First-principles data

GeSi2O6 (C222) was studied in DFT-HSE06, where its computed minimum direct band gap equals 6.598 eV.

Within rev-vdW-DF2, HfZr2TiO8 (C222) (-3% uniaxial strain along [100]) (remark: doubtful) is found to have a harmonic mean of the directional hole effective masses of 3.095 m_e.

Ba3Ti2SnO9 (Cmmm) ((010) plane strained biaxially by +1.5%, remaining dimensions unchanged) was studied in rigid-ion Morse (force field), where its total energy per atom referenced to zero strain equals 6.880 meV per atom and its average of the two in-plane principal stresses (tension taken as positive) equals 5.364 GPa.

Within DFT-r2SCAN, GeY2Te4 (I-4m2) is found to have a computed Eg of 0.68 eV.

Ga7AlN8 (Cm) was studied in GLLB-SC, where its harmonic mean of the directional hole effective masses equals 0.504 m_e.

As measured, SrO (Fm-3m) has a volume of 17.18 Å³/atom (diffraction). rock salt strontia (Fm-3m) was studied in DFT (LDA), where its mean atomic volume equals 16.4 Å³/atom.

Within DFT-PBEsol, Nb3Pt3SnGeSi2 (Pm) (with the lattice vectors of Nb3Co3SnGeSi2) is found to have an electronic DOS in a window of about ±0.2 eV centered on the Fermi energy of 0.437 states/eV per atom.

A nanosheet of vanadium disulfide was studied in DFT (LDA), where its electronic DOS in a window of about ±0.2 eV centered on the Fermi energy equals 0.768 states/eV per atom and its largest single-site spin moment (m_max) equals 0.000 μ_B.